With rVV10, we obtain for Pb6H18F2N2Pd [No. 12] a theoretical band-gap energy of 1.0 eV.
With DD-r2SCANH, we obtain for C10H8I2N2Pt [No. 15] (under 0.5 GPa pressure) a theoretical band-gap energy of 3.4 eV.
Calculations on SnBeLi2Se4 [No. 82] with DFT (r2SCAN) yield a theoretical band-gap energy of 2.3 eV.
With evGW@r2SCAN, we obtain for VKBr6 [No. 216] a theoretical band-gap energy of 3.1 eV.
With GW (G₀W₀@r2SCAN), we obtain for MoMnBr5 [C2/c] a theoretical band-gap energy of 2.6 eV.
With hybrid DFT (HSE06), we obtain for Al8SiCN4S2 [Amm2] (-3% uniaxial strain along [100]) a theoretical band-gap energy of 0.0 eV.
With DFT (r2SCAN), we obtain for Al2NiCo [No. 51] (lattice parameters set to RhNiAl2 values) a theoretical band-gap energy of 0.0 eV.
Calculations on SnNb [No. 198] with DFT (r2SCAN) yield a theoretical band-gap energy of 0.0 eV.
Calculations on a sheet of CeNI with hybrid DFT (HSE06) yield a theoretical band-gap energy of 2.4 eV.
Experimentally, C30H12O4 (P-1) has an optical gap of 2.2 eV (film, UV-vis absorption onset). With HSE06+D3, we obtain for C30H12O4 [No. 2] (under 8 GPa pressure) a theoretical band-gap energy of 1.6 eV.
In the lab, GaAgSe2 (I-42d) shows a band gap of 1.83 eV. With sX-LDA, we obtain for GaAgSe2 [No. 72] a theoretical band-gap energy of 1.8 eV.
Calculations on Ni2MnRhSe8 [No. 12] with sX-LDA (remark: not the ground state) yield a theoretical band-gap energy of 0.0 eV.